6H-SiC (space group P6<sub>3</sub>mc, #186), P63mc starting geometry (form 1)
functional: DFT-r2SCAN
atomic volume: 10.3 Å3/atom
lab value: volume 10.36 Å³/atom (6-layer polytype, diffraction)

GeZr<sub>3</sub>O<sub>8</sub> (space group Pmmm, #47)
functional: DFT-PBEsol
atomic volume: 10.4 Å3/atom
lab value: GeZr3O8 (I-42m): volume 10.91 Å³/atom (diffraction)

CaGdCuO<sub>4</sub> (space group I4mm, #107)
functional: DFT-PBEsol
atomic volume: 11.7 Å3/atom

Ti<sub>2</sub>CH (space group R-3m, #166)
functional: PET-OMat-S (machine-learned potential)
atomic volume: 10.0 Å3/atom

Ta2MoSi6 (space group I4/mmm)
functional: MACE-MPA-0 (machine-learned potential)
atomic volume: 14.1 Å3/atom

ordered Hf<sub>0.5</sub>Zr<sub>0.5</sub>O<sub>2</sub> (space group Pc, #7), under biaxial strain of -2.4% in the (001) plane
functional: DFT-PBEsol
atomic volume: 10.8 Å3/atom

Li<sub>2</sub>MnMo<sub>3</sub>O<sub>8</sub> (space group P6<sub>3</sub>mc, #186)
functional: DFT-PBE
atomic volume: 10.9 Å3/atom

Y<sub>2</sub>OTe<sub>2</sub> (space group P-6m2, #187), uniaxially strained by -2% along [0001]
functional: DFT-r2SCAN
atomic volume: 27.4 Å3/atom

BiFeO3 (space group Pm-3m)
functional: PET-OMat-S (machine-learned potential)
atomic volume: 12.2 Å3/atom
lab value: BiFeO3 (R3c): volume 12.46 Å³/atom (298 K, diffraction)

Zn<sub>2</sub>FeSi (space group Fm-3m, #225)
functional: SevenNet-l3i5 (machine-learned potential)
remark: not the ground state
atomic volume: 14.2 Å3/atom

Mg<sub>2</sub>TiSnO<sub>6</sub> (space group R3, #146), under biaxial strain of -3.6% in the (10-10) plane
functional: PET-MAD-S 1.6 (machine-learned potential)
atomic volume: 10.3 Å3/atom

PbSiGe<sub>2</sub> (space group P-4m2, #115)
functional: DFT-PBEsol
atomic volume: 25.9 Å3/atom

ordered MnSe<sub>0.5</sub>Te<sub>0.5</sub> (space group P-6m2, #187), under biaxial strain of -0.5% in the (11-20) plane
functional: PET-OMat-S (machine-learned potential)
atomic volume: 21.1 Å3/atom

La<sub>2</sub>FeScO<sub>6</sub> (space group P4/mmm, #123)
functional: SevenNet-0 (machine-learned potential)
atomic volume: 12.9 Å3/atom

TeMoO6 (space group Pmm2), at 12 GPa
functional: DFT-PBE
atomic volume: 13.2 Å3/atom

In3AlN4 (space group Cmmm)
functional: DFT (LDA)
atomic volume: 11.4 Å3/atom

VMo<sub>2</sub>N<sub>3</sub> (space group P-6m2, #187)
functional: DFT-PBEsol
atomic volume: 9.3 Å3/atom

Pb2ZrNbO6 (space group P4/mmm), at 4 GPa
functional: DFT-r2SCAN
atomic volume: 13.6 Å3/atom

InAs (space group Immm, #71)
functional: PBE+D4
atomic volume: 23.0 Å3/atom
lab value: InAs (F-43m): volume 27.79 Å³/atom (diffraction)

Y<sub>3</sub>Si<sub>6</sub>N<sub>11</sub> (space group P4bm, #100)
functional: GFN1-xTB (tight binding)
atomic volume: 12.9 Å3/atom

Li2Be2CTe (space group P4mm), at 20 GPa
functional: PW91
atomic volume: 10.6 Å3/atom

ordered Ge<sub>0.2</sub>Si<sub>0.8</sub>C (space group I-4, #82)
functional: DFT-PBEsol
atomic volume: 10.6 Å3/atom

Ca<sub>3</sub>VCAs<sub>2</sub> (space group P-6m2, #187)
functional: MACE-MPA-0 (machine-learned potential)
atomic volume: 21.9 Å3/atom

Ge2ZrHfO6 (space group Pmm2)
functional: DFT-r2SCAN
atomic volume: 13.8 Å3/atom

Tl2SnPbI6 (space group P4/mmm)
functional: DFT-PBEsol
atomic volume: 46.0 Å3/atom

CsGaF<sub>4</sub> (space group I-4m2, #119)
functional: SCAN
atomic volume: 19.4 Å3/atom

Mg<sub>3</sub>SeTe<sub>2</sub> (space group Imm2, #44), under biaxial strain of +0.75% in the (010) plane
functional: DFT (LDA)
atomic volume: 29.9 Å3/atom

LiTaO<sub>3</sub> (space group Pm-3m, #221)
functional: DFT-PBEsol
atomic volume: 12.2 Å3/atom
lab value: LiTaO3 (R3c): volume 10.56 Å³/atom (diffraction)

Ga<sub>2</sub>Al<sub>2</sub>N<sub>3</sub>As (space group P3m1, #156), uniaxially strained by -1% along [11-20]
functional: DFT-PBE
atomic volume: 13.5 Å3/atom

GaAl2Sb3 (space group P3m1)
functional: MACE-MPA-0 (machine-learned potential)
atomic volume: 29.9 Å3/atom

rocksalt BaSe, under 1 GPa pressure
functional: PET-OMat-S (machine-learned potential)
atomic volume: 36.4 Å3/atom
lab value: BaSe (Fm-3m) at ambient pressure: volume 35.94 Å³/atom (diffraction)

L10 FePt, under biaxial strain of -0.8% in the (001) plane
functional: MEAM (force field)
atomic volume: 13.3 Å3/atom
lab value: unstrained FePt (P4/mmm): volume 13.70 Å³/atom (diffraction)